DFT results

MACE-MPA-0 (machine-learned potential) predicts that AuCoNdSi3 (No. 187) (remark: not the ground state) has an atomic volume of 16.7 Å³ per atom. vdW-DF2 predicts that 2H-WTe2 (-3% (0001) biaxial strain) has an atomic volume of 28.5 Å³ per atom. GFN1-xTB (tight binding) gives B6N5P (No. 187) an atomic volume of 10.4 Å³ per atom. GGA-PBEsol predicts that HfGeTiSiO8 (No. 119) (P = 20 GPa) has an atomic volume of 9.9 Å³ per atom. HSE06@PBE gives rutile GeO2 (No. 136) a calculated band gap of 3.76 eV. Experiment gives it a band gap of 4.68 eV (rutile). r2SCAN+D3(BJ) predicts that MoSTe (No. 160) has a density of 6.658 g/cm3, a mean nearest-neighbour distance of 2.519 Å, a lattice parameter a of 3.351 Å, a c of 19.66 Å and a mean distance between the molybdenum site and the 3 closest atoms of 2.425 Å. MACE-MPA-0 (machine-learned potential) gives Hf3SrO6 (No. 155) a heat of formation of -3.13 eV/atom. PBE+U predicts that CrAg4O4 (No. 63) has a net magnetic moment μ of 0.19 μB per atom. MS2 predicts that HgCd6SeTe6 (No. 8) (remark: doubtful: it includes the strain energy of another functional's geometry) has a heat of formation of -0.38 eV/atom. DFT-LDA gives VTiPb2S6 (No. 25) an atomic volume of 21.2 Å³ per atom. GGA-PBE gives AgNaS (No. 62) (P = 2 GPa) a density of 4.769 g/cm3, a mean nearest-neighbour distance of 2.673 Å, a maximum distance from Na to its first-shell neighbors of 3.181 Å and a volume change of -22.20 %. rev-vdW-DF2 gives Mg4GeSiO8 (No. 156) (under uniaxial strain of -0.8% in the [0001] direction) a harmonic average of the effective mass of holes over crystal directions of 2.722 m₀. PET-OMat-S (machine-learned potential) gives ordered Zr0.5Ti0.5Ni (No. 6) (remark: doubtful) a heat of formation of -0.40 eV/atom. DFT-LDA predicts that RuWS4 (No. 14) (P = 5 GPa) has a density of states within about 0.4 eV of the Fermi energy of 0.634 states/eV per atom. GW (G₀W₀@PBE) gives ordered Hf0.5Ti0.5O2 (No. 115) (in the HfZrO4 lattice) a calculated band gap of 3.42 eV. In experiments on Hf0.5Ti0.5O2 (orthorhombic, Pbcn), the optical gap is 3.42 eV (film, as deposited, indirect allowed transition, XPS Hf:Ti 0.48:0.52, optical absorption). GGA-PBE gives PdNiGe2 (Pmn21) (+1% uniaxial strain along [010]) a maximum distance from Ni to its first-shell neighbors of 3.012 Å. GGA-PBEsol gives OsLiO3 (No. 167) (-1.5% (0001) biaxial strain) an atomic volume of 9.6 Å³ per atom. revPBE gives ZrCu (No. 166) a heat of formation of 0.19 eV/atom. HSE06@PBE gives hexagonal GaN (P = 12 GPa) a calculated band gap of 3.67 eV. Experiment gives GaN (P63mc) at ambient pressure a band gap of 3.42 eV (direct). PET-OMat-S+D3(BJ) (machine-learned potential) predicts that Sb6S2Se3Te4 (No. 8) has a heat of formation of -0.21 eV/atom. HSE03 gives a two-dimensional (2D) nanosheet of ordered W0.5Mo0.5Te2 (+2.4% in-plane biaxial strain) an E_vac − E_CBM of 3.83 eV. PET-MAD-S 1.6 (machine-learned potential) gives NbRbO3 (No. 99) an atomic volume of 16.3 Å³ per atom. In the lab, NbRbO3 (P-1) shows a volume of 17.24 Å³/atom (diffraction). GGA-PBEsol predicts that TiZrSn2O6 (No. 99) (remark: doubtful) has an electron band mass of 0.94 m₀. GGA-PBEsol gives Nb2MgPbSr2O9 (No. 164) (P = 10 GPa) a calculated band gap of 2.96 eV. PET-MAD-S 1.6 (machine-learned potential) predicts that TiHf2GeO8 (No. 3) (under uniaxial strain of -0.75% in the [001] direction) has an atomic volume of 12.4 Å³ per atom. Stillinger-Weber (force field) predicts that HgCdSSe (No. 156) has an atomic volume of 26.4 Å³ per atom. r2SCAN+rVV10 predicts that RuBiO3 (No. 161) (remark: doubtful: it includes the strain energy of another functional's geometry) has a heat of formation of -1.15 eV/atom. GGA-PBEsol predicts that ordered Hf0.5Zr0.5O2 (No. 7) (under uniaxial strain of +1.6% in the [010] direction) has an atomic volume of 11.2 Å³ per atom. GGA-PBE gives A15 IrTi3 (No. 223) a density of states within about 0.2 eV of the Fermi energy of 1.395 states/eV per atom. GGA-PBEsol gives Ti2ZrHfGe4Si4 (No. 5) (under uniaxial strain of +2.4% in the [100] direction) a density of states within about 0.4 eV of the Fermi energy of 0.368 states/eV per atom, a strain energy of 8.739 meV per atom and a tension-positive uniaxial stress of 7.719 GPa. SevenNet-0 (machine-learned potential) predicts that NaNbO2S (P4/mmm) has an atomic volume of 15.8 Å³ per atom. GGA-PBEsol gives Al3Ga5P4As4 (No. 160) (-1% (10-10) biaxial strain) a lattice strain perpendicular to the (10-10) planes of 0.645 %.